First-principles data

We ran LAK on δ-AuSn in P6₃/mmc, no. 194 ([112̄0] axis strained uniaxially by -1%) and found that its N(E) within ~0.2 eV of EF is 0.334 states/eV per atom, its mean Fermi velocity ⟨vF⟩ is 11.60 10⁵ m/s, its energy relative to the unstrained structure is 0.227 meV/atom and its σ (uniaxial, tension positive) is -0.279 GPa.
When hexagonal B₂NP in P6̄m2, no. 187 (at a pressure of 3 GPa) is calculated with HSE06@PBE, the computed minimum direct band gap is 0.653 eV.
We ran GGA-PBEsol on Li2TaNbO6 in P4/m (remark: doubtful: it includes the strain energy of another functional's geometry) and found that its ΔEf is -2.6 eV atom⁻¹.
We ran PBE+D3(BJ) on tetragonal LiBeAs in P4/nmm, no. 129 and found that its ΔEf is -0.5 eV atom⁻¹.
We ran PET-OMat-S (machine-learned potential) on a freestanding sheet of MoSSe and found that its ΔEf is -0.8 eV atom⁻¹.
We ran MACE-MPA-0 (machine-learned potential) on In3GaP4 in Pmm2 and found that its incompressibility is 70 GPa.
We ran GGA-PBEsol on orthorhombic Ga₂AlAs₃ in Imm2, no. 44 (ε_biax = -2% in the (001) plane) (remark: doubtful) and found that its energy relative to the unstrained structure is 6.873 meV/atom.
We ran DFT-LDA on cubic CaF₂ in Fm3̄m, no. 225 (ε_biax = +1% in the (111) plane) and found that its volume is 13 Å³ per atom. When unstrained CaF2 (Fm-3m) is measured, the volume is 13.58 Å³/atom (diffraction).
We ran GGA-PBEsol on monoclinic Ba₂LaNbO₆ in C2/m, no. 12 (ε_biax = -1% in the (001) plane) and found that its volume is 16 Å³ per atom. When unstrained Ba2LaNbO6 (C2/m) is measured, the volume is 16.10 Å³/atom (diffraction).
When fluorite CdF₂ is calculated with DFT-LDA, the Poisson's ratio νH in the Hill approximation is 0.373, the longitudinal sound speed in the polycrystalline material is 5.177 km s⁻¹, the polycrystalline transverse sound velocity is 2.329 km s⁻¹ and the Debye temperature from elastic constants is 337.0 K. As measured, it has a Poisson's ratio of 0.358 (fluorite, 295 K, Hill average of single-crystal constants, ultrasonic pulse), a longitudinal speed of sound of 4.829 km/s (fluorite, 295 K, Hill average of single-crystal constants, ultrasonic pulse), a transverse speed of sound of 2.274 km/s (fluorite, 295 K, Hill average of single-crystal constants, ultrasonic pulse) and a Debye temperature of 322.7 K (fluorite, 295 K, from elastic constants, Hill average of single-crystal constants, ultrasonic pulse).
When Cu2RhCoAl4 in P4/mmm is calculated with GGA-PBE, the computed band gap is 0.0 eV.
We ran r2SCAN meta-GGA on trigonal LiMgGa₂Ge₂ in P3m1, no. 156 and found that its N(E) within ~0.2 eV of EF is 0.262 states/eV per atom.
We ran GGA-PBEsol on cubic PbF₂ in Fm3̄m, no. 225 and found that its static dielectric constant ε0 is 27. Measurements on PbF2 (Fm-3m) find a static permittivity of 29.3 (cubic, temperature doubtful, printed as about 20 K).
We ran SCAN on trigonal ordered Mg₀.₅Zn₀.₅Se in P3m1, no. 156 (P3m1 ordering, 12% unlike pairs) (remark: doubtful: it includes the strain energy of another functional's geometry) and found that its energy relative to the P3m1 ordering with 25% unlike pairs is -1.925 meV/atom.
We ran HSE06 hybrid DFT on cubic CoMgCr₄O₈ in F4̄3m, no. 216 (remark: not the ground state) and found that its max. atomic spin moment ms is 2.910 μ_B.
We ran GFN1-xTB (tight binding) on orthorhombic InAl₂P₃ in Pmm2, no. 25 ([010] axis strained uniaxially by +1%) and found that its volume is 23 Å³ per atom.